{"compound": "cobalt nickel silicide (CoNi3Si8)", "space_group": "No. 47", "system": "-1% (001) biaxial strain", "method": "PET-MAD-S 1.6 (machine-learned potential)", "remark": "without LO-TO splitting", "highest zone-center phonon frequency [cm⁻¹]": 443}
{"compound": "Ba3ZnP2S", "space_group": "No. 123", "system": "under 1.5 GPa pressure", "method": "PET-MAD-S 1.6 (machine-learned potential)", "remark": "without LO-TO splitting", "highest zone-center phonon frequency [cm⁻¹]": 424}
{"compound": "Nb-Mo-Ag-Al compound Nb3Mo3AgAl", "space_group": "No. 25", "method": "PET-OMat-S (machine-learned potential)", "remark": "without LO-TO splitting", "highest zone-center phonon frequency [cm⁻¹]": 316}
{"compound": "scandium bismuth ruthenium oxide (ScBiRu2O6)", "space_group": "No. 146", "method": "MACE-MPA-0 (machine-learned potential)", "remark": "without LO-TO splitting", "highest zone-center phonon frequency [cm⁻¹]": 495}
{"compound": "cesium gold oxide (CsAu3O2)", "space_group": "No. 164", "system": "-2.25% (10-10) biaxial strain", "method": "DFT-PBE", "remark": "without LO-TO splitting", "highest zone-center phonon frequency [cm⁻¹]": 537}
{"compound": "ordered Cd0.5Mg0.5S0.75Se0.25", "space_group": "No. 8", "method": "SevenNet-l3i5 (machine-learned potential)", "remark": "without LO-TO splitting", "highest zone-center phonon frequency [cm⁻¹]": 307}
{"compound": "yttrium lutetium nickel antimonide (YLu3Ni4Sb4)", "space_group": "No. 215", "method": "DFT-r2SCAN", "remark": "without LO-TO splitting", "highest zone-center phonon frequency [cm⁻¹]": 215}
{"compound": "bismuth scandium oxide (BiScO3)", "space_group": "No. 99", "system": "under 8 GPa pressure", "method": "MACE-MPA-0 (machine-learned potential)", "remark": "without LO-TO splitting", "highest zone-center phonon frequency [cm⁻¹]": 630}
{"compound": "molybdenum selenide (MoSe2)", "system": "ultrathin sheet", "method": "PET-MAD-S 1.6 (machine-learned potential)", "remark": "without LO-TO splitting", "highest zone-center phonon frequency [cm⁻¹]": 351}
{"compound": "wurtzite MgO", "method": "PET-OMAD-S (machine-learned potential)", "remark": "without LO-TO splitting", "highest zone-center phonon frequency [cm⁻¹]": 524, "experimental value": "MgO (rocksalt, Fm-3m): highest zone-centre phonon 396.5 cm⁻¹ (single crystal, 295 K, infrared reflectance)"}
{"compound": "HfZrO4", "space_group": "P-4m2", "system": "-3% biaxial strain in the (001) plane, other dimensions held", "method": "DFT-PBEsol", "remark": "without LO-TO splitting", "highest zone-center phonon frequency [cm⁻¹]": 719}
{"compound": "gallium arsenide (GaAs)", "system": "constrained to the GaP lattice", "method": "PBE+D3(BJ)", "remark": "without LO-TO splitting", "highest zone-center phonon frequency [cm⁻¹]": 309, "experimental value": "unstrained GaAs (F-43m): highest zone-centre phonon 269.1 cm⁻¹ (polycrystal, 295 K, micro-Raman)"}
{"compound": "ordered Si0.5Ge0.5", "space_group": "No. 164", "method": "GFN1-xTB (tight binding)", "remark": "without LO-TO splitting", "highest zone-center phonon frequency [cm⁻¹]": 439, "experimental value": "Si0.5Ge0.5 (diamond-type random alloy, Fd-3m): highest zone-centre phonon 490 cm⁻¹ (film, 300 K, Raman scattering)"}
{"compound": "sodium copper hafnium selenide (NaCu3HfSe4)", "space_group": "No. 215", "method": "DFT-PBEsol", "remark": "without LO-TO splitting", "highest zone-center phonon frequency [cm⁻¹]": 296}
{"compound": "GeSi2", "space_group": "No. 164", "system": "uniaxial strain ∥ [1-100]: +2.4%, transverse dimensions constant", "method": "PET-MAD-S 1.6 (machine-learned potential)", "remark": "without LO-TO splitting", "highest zone-center phonon frequency [cm⁻¹]": 483}
{"compound": "anatase TiO2", "system": "+1% (001) biaxial strain", "method": "PET-OMat-S (machine-learned potential)", "remark": "without LO-TO splitting", "highest zone-center phonon frequency [cm⁻¹]": 584, "experimental value": "unstrained TiO2 (anatase, I41/amd): highest zone-centre phonon 639 cm⁻¹ (powder, Raman)"}